Simulation summary

1. C54-titanium disilicide, (001)-oriented surface, 8.6 Å film: DFT (PBE) WF 3.68 eV; vs measured: TiSi2 (Fddd): work function 4 eV
2. defect chalcopyrite HgGa2S4 [I-4], under +1% of biaxial strain in the (001) plane: DFT (PBEsol) length of lattice vector a 5.566 Å, unit-cell edge length c 10.12 Å; vs measured: unstrained HgGa2S4 (defect chalcopyrite, I-4): a = 5.507, c = 10.23 Å (298 K)
3. HfTiSi2 [P2_1/m], (110)-oriented surface, 12.0 Å film: DFT (PBE) mean nearest-neighbour (NN) spacing 2.513 Å, film thickness measured between the outermost atomic centers 10.82 Å, shortest nearest-neighbor distance 2.377 Å
4. Mg2Zn4S5Se [P3m1], Cl-on-S substitution (site 5 of 5), 1 in 15: DFT (PBE) length of lattice vector a 3.956 Å, unit-cell edge length c 19.61 Å, doped-site bond distance d_avg, averaged over the 4 nearest neighbours 2.669 Å, ΔV/V (per-atom volumes) 2.177 %
5. Ga2TeSe [P3m1]: PET-OMat-S+D3(BJ) (machine-learned potential) bulk modulus B 28 GPa
6. W3Mo [Cmmm]: DFT-LDA near-Fermi-level density of states (DOS, window half-width ≈ 0.2 eV) 0.512 states/eV per atom
7. In2GaAlO6 [P-6m2], neutral O-site vacancy (next to 1 Ga and 3 In), 30-atom cell: HSE06@PBE computed widest gap in the density of states around E_F 1.546 eV, computed HOMO-LUMO gap 1.101 eV
8. Cs2PdHgI6 [I4/mmm]: DFT (PBE) stiffness matrix element C11 12.75 GPa, stiffness matrix element C12 8.45 GPa, stiffness matrix element C13 3.14 GPa, stiffness matrix element C33 24.54 GPa, stiffness matrix element C44 -0.62 GPa, maximum zone-centre phonon frequency ω_max of the modelled cell 190.3 cm^-1
9. K2BiNbO6 [Fm-3m]: r2SCAN meta-GGA ΔE_f -2.04 eV atom⁻¹
10. GeSi2N4 [R3m]: PBE+D3 computed widest gap in the density of states around E_F 2.495 eV, computed HOMO-LUMO gap 2.495 eV
11. MgGe2ZnO4 [Cmmm]: DFT (PBE) Ge–neighbour distance averaged over the 6 closest atoms 2.299 Å
12. NiPdGe [P-62m]: WC (remark: doubtful) near-Fermi-level density of states (DOS, window half-width ≈ 0.4 eV) 0.417 states/eV per atom
13. zirconium germanate [Cmmm]: MACE-MPA-0 (machine-learned potential) mean atomic volume 11.5 Å^3/atom; vs measured: ZrGeO4 (I41/a): volume 10.41 Å³/atom (diffraction)
14. Al6SbAs4P [Cm]: BLYP computed bandgap 1.60 eV
15. Ga2SbBi [I-42d], (110)-oriented surface, 6.7 Å film: DFT (PBE) valence band maximum below the vacuum level 4.18 eV
16. zirconium dioxide [Pca2_1], (100)-oriented surface, 10.6 Å film: HSE06@PBE valence band maximum below the vacuum level 8.32 eV
17. AlGa3H12 [R-3m]: DFT (PBE) (remark: doubtful) mean atomic volume 12.4 Å^3/atom
18. MgZnTe2 [P3m1], (11-20)-oriented surface, 6.7 Å film: DFT (PBE) mean nearest-neighbour (NN) spacing 2.669 Å, film thickness measured between the outermost atomic centers 4.932 Å, shortest nearest-neighbor distance 2.601 Å
19. Na2LiS3 [Amm2]: HSE06 hybrid DFT (remark: doubtful: it includes the strain energy of another functional's geometry) mixing energy relative to NaS and LiS in the P-62m structure 38.93 meV atom⁻¹
20. WMoSe2Te2 [Pm], sheet, 1 layer: DFT-LDA EA 3.82 eV
21. GeSnI4, 2D sheet: DFT (PBE) valence band maximum below the vacuum level 5.82 eV
22. PbSb2O6-type calcium metaantimonate [P-31m], (11-20)-oriented surface, 7.9 Å film: DFT (PBEsol) surface energy σ 1.41 J/m^2
23. Cs2Ni3P2I2 [Fmm2], Cu-on-Ni substitution (site 2 of 2), 16.7% Cu: DFT (PBE) net magnetic moment of the simulation cell (spin only) 0.973 μB, largest local spin magnetic moment μ_spin 0.130 μB
24. Ni2Cu3 [C2/m]: MACE-MPA-0 (machine-learned potential) mean atomic volume 11.5 Å^3/atom
25. calcite-type SrCO3 [R-3c], Mg substituting for Sr, 1 in 8: DFT (PBEsol) substitution energy E_sub 1.59 eV
26. InGaAlAs3 [P3m1], (11-20)-oriented surface, 6.2 Å film: HSE06@PBE valence band maximum below the vacuum level 5.50 eV
27. hafnium disulfide [P6_3mc], neutral S-site vacancy (site 1 of 2), 24-atom cell: PBE+D3(BJ) (remark: doubtful: the moment doesn't fit the electron count, so bands are partly filled on this k-mesh) computed widest gap in the density of states around E_F 0.519 eV, computed HOMO-LUMO gap 0.000 eV; vs measured: undoped HfS2 (phase not stated): band gap 1.96 eV (single crystal, 298 K, indirect, E perpendicular to c, optical transmission)
28. GaAlAsSb [R3m], (11-20)-oriented surface, 10.6 Å film: PET-MAD-S 1.6 (machine-learned potential) surface energy σ 0.65 J/m^2
29. TiVO4 [Cmmm], neutral vanadium-on-Ti antisite defect, 24-atom cell, from the pure elements: DFT (PBEsol) E_f 1.86 eV
30. ScBiSb2Se2Te4, sheet: HSE06 hybrid DFT computed bandgap 1.28 eV
31. lithium calcium germanate [I-42m], (100)-oriented surface, 12.8 Å film: PBE+D3(BJ) (remark: doubtful: it includes the strain energy of another functional's geometry) surface energy σ 1.30 J/m^2
32. Hf [Fm-3m], (110) surface, 9.4 Å film: DFT (PBE) computed bandgap 0.00 eV; vs measured: bulk Hf (phase not stated): band gap 0 eV (a metal, no gap)